First-principles data

Compound; Symmetry; System; expt.; Theory; Remark; Result
Heusler MnCo2Si; Fm-3m; at 5 GPa; MnCo2Si (Fm-3m) at ambient pressure: volume 11.09 Å³/atom (diffraction); PBE; -; volume 11 Å³/atom
Cu2Ag5In3; Pm; -; -; r²SCAN; -; density of states within about 0.2 eV of the Fermi level 0.316 states/eV per atom
GaAlAsSb; Pmm2; -; -; PET-OMat-S (machine-learned potential); -; volume 27 Å³/atom
TiWCN; R3m; -; -; PBE; -; "density of states within about 0.2 eV of the Fermi level 0.340 states/eV per atom; mean Fermi velocity 6.203 10⁵ m/s"
HfSnS3Se; Cm; biaxially strained by +2% in the (001) plane; -; PBE+D3(BJ); -; "energy relative to the unstrained cell 4.642 meV/atom; mean in-plane stress, positive in tension 1.602 GPa"
InCo2Sb; P-6m2; -; -; SevenNet-0 (machine-learned potential); doubtful: it relaxed to a cell whose proportions differ from the given one's by over 8%; "elastic constant C44 58.01 GPa; Poisson's ratio (Hill average) 0.373; longitudinal speed of sound in a polycrystal 4.354 km/s; transverse speed of sound in a polycrystal 1.960 km/s; elastic Debye temperature 254.9 K"
ordered Cd0.75Hg0.25O; P4/mmm; same cell size and shape as MnCd3O4; -; PBE+U; -; density of states within about 0.4 eV of the Fermi level 0.084 states/eV per atom
HfSnSi2O8; Pm; -; -; PBEsol; -; hole mass (harmonic mean over directions) 1.675 m_e
Al2SeS; R3m; -; -; r2SCAN+rVV10; -; hole mass (harmonic mean over directions) 0.583 m_e
AuGaC2O6; R-3; -; -; r²SCAN; doubtful: it includes the strain energy of another functional's geometry; formation energy -1.2 eV/atom
Li2SrTa2Se7; I4/mmm; -; -; PBE; -; volume 24 Å³/atom
BaCaTiSnO6; I-4; same cell size and shape as BaSrTiSnO6; -; PBEsol; -; calculated band gap 2.8 eV
NbWSe4; P-3m1; -; -; PBE; -; density of states within about 0.4 eV of the Fermi level 0.385 states/eV per atom
In2SbAs; P-4m2; +1.5% uniaxial strain along [001]; -; PBE; without LO-TO splitting; highest zone-center phonon frequency 192 cm-1
PdPt2Si3; P4mm; -; -; PBEsol; doubtful: it includes the strain energy of another functional's geometry; formation energy -0.6 eV/atom
MnZnPCl; -; sheet; -; PBE; not the ground state; "mean in-plane Young's modulus of the sheet 43.35 N/m; largest spin moment on one atom 4.163 μB"
HfSSe; P3m1; -; -; B3LYP; -; calculated smallest direct gap 2.810 eV
TaGe; F-43m; -; -; WC+SOC; -; "density of states within about 0.2 eV of the Fermi level 0.867 states/eV per atom; mean Fermi velocity 3.540 10⁵ m/s"
ordered W0.5Mo0.5O3; Cmm2; ε_[001] = -3%, uniaxial; -; HSE06@PBE; -; calculated band gap 3.2 eV
CaBaSn2O6; P4/mmm; -; -; vdW-DF-C09; doubtful: it includes the strain energy of another functional's geometry; formation energy -2.3 eV/atom
magnesium tin nitride; P-6m2; -; -; PET-OMat-S (machine-learned potential); without LO-TO splitting; highest zone-center phonon frequency 554 cm-1
W2MoSi6; C222; biaxially strained by +1% in the (001) plane; -; PBEsol; -; "longest distance from W to its first shell of neighbours 2.688 Å; strain normal to the (001) plane -0.627 %"
Ba2BiTaO6; Amm2; same cell size and shape as Pb2BiTaO6; Ba2BiTaO6 (R-3): band gap 3.2 eV (film, 40 nm, optical absorption); PBEsol; -; calculated smallest direct gap 0.963 eV
ordered In0.5GaAl0.5O3; R3; biaxially strained by +0.5% in the (0001) plane; -; PBE+D3; -; calculated smallest direct gap 2.504 eV